DFT results

TaNb₃Se₈ in R3̄m / rev-vdW-DF2 / calculated energy gap: 0.0 eV
AuCu2AsTe4 in I-42m / GGA-PBEsol / stiffness matrix element C33: 72.83 GPa / stiffness matrix element C44: 24.99 GPa / isotropic Poisson ratio (VRH): 0.363 / longitudinal sound speed in the polycrystalline material: 3.475 km/s / transverse sound velocity vt of the polycrystalline aggregate: 1.612 km/s / Debye temperature derived from elastic moduli: 179.9 K
W₃Cu in Pm3̄n / r²SCAN / formation energy: 0.3 eV per atom
SrAgGa in Imm2 / GGA-PBEsol / formation energy: -0.4 eV per atom
In₄AlAs₄Sb in R3m / HSE12 / calculated energy gap: 0.8 eV
In₃AsS₂ in Immm, cell parameters taken from Sc₃AsS₂ / HSE / lowest optical-branch frequency at the BZ center (negative for an imaginary mode): 74.23 cm⁻¹
Lu₂BiAsO₈ in C2 / r²SCAN / calculated density: 8.734 g cm⁻³ / average nearest-neighbor distance: 1.922 angstrom / length of lattice vector a: 7.202 angstrom / unit-cell edge length b: 11.04 angstrom / unit-cell edge length c: 5.061 angstrom / lattice angle β of the conventional cell: 133.9 degrees
ZrTiV₂N₄ in Pmmm / HSE / average DOS within approximately ±0.2 eV of the Fermi level: 0.449 states/eV per atom
Bi₂Pd in Fm3̄m / OFR2 / average DOS within approximately ±0.2 eV of the Fermi level: 0.335 states/eV per atom / average band velocity magnitude at EF: 8.216 10⁵ m/s
NbNi₂ in Immm / GGA-PBEsol / volume: 13 Å³ per atom
YCuAs in P-6m2 / PET-OMat-S (machine-learned potential) / volume: 19 Å³ per atom
LaLiSTe in R3̄m / DFT-LDA / electron effective mass m*: 1.13 m₀
Mo₂GaC in P6̄m2 / r²SCAN / 300 K lattice-scattering resistivity in the basal plane: 24.04 uOhm cm / c-axis electron-phonon resistivity at 300 K: 62.05 uOhm cm / λe-ph: 0.615 / average distance an electron travels between collisions at 300 K: 4.289 nm
HfGa₂ in Cmcm / HSEsol+SOC / volume: 17 Å³ per atom; vs measured: HfGa2 (I41/amd): volume = 17.36 Å³/atom (diffraction)
scheelite-type ScVO4 in I41/a, +1.5% biaxial strain in the (001) plane / r²SCAN (remark: without LO-TO splitting) / highest-frequency Γ mode without LO–TO splitting: 824 cm⁻¹; vs measured: unstrained ScVO4 (I41/a): highest zone-centre phonon = 826.1 cm⁻¹ (powder, Raman)
TaGe₂ in P6₂22, pressure: 10 GPa / HSE12s / lowest optical-branch frequency at the BZ center (negative for an imaginary mode): 73.76 cm⁻¹
BaMgGaSn₂ in I4̄m2 / GGA-PBEsol / stiffness matrix element C33: 56.79 GPa / stiffness matrix element C44: 7.04 GPa / isotropic Poisson ratio (VRH): 0.384 / longitudinal sound speed in the polycrystalline material: 3.135 km/s / transverse sound velocity vt of the polycrystalline aggregate: 1.361 km/s / Debye temperature derived from elastic moduli: 151.2 K
rocksalt CdO, under uniaxial strain of -2.4% in the [001] direction, other dimensions fixed / r²SCAN / lowest optical-branch frequency at the BZ center (negative for an imaginary mode): 260.2 cm⁻¹
SiSn in Fmmm, -0.8% equibiaxial strain in (010) / TM / volume: 28 Å³ per atom
HfZrS₄ in P3̄m1 / PBEsol on HSE06 bands + spin-orbit coupling (remark: doubtful) / hole mobility within the (001) plane at 300 K: 9.841 cm² V⁻¹ s⁻¹
BaMg₂P₂O₈ in R3̄ / HSE / calculated energy gap: 7.5 eV
AlB₃P₂As₂ in P3m1, ε_biax = +2% in the (0001) plane, all other strains zero / revTPSS / average DOS within approximately ±0.2 eV of the Fermi level: 0.096 states/eV per atom
YCu₂Al₃ in P6/mmm / r²SCAN / lowest optical-branch frequency at the BZ center (negative for an imaginary mode): 126.0 cm⁻¹
Ruddlesden–Popper Sr3Ti2O7 in I4/mmm, +2.25% shear strain between [100] and [001] / GW (G0W0 from r2SCAN) / calculated energy gap: 3.7 eV; vs measured: unstrained Sr3Ti2O7 (I4/mmm): band gap = 3.14 eV (powder, UV-visible diffuse reflectance)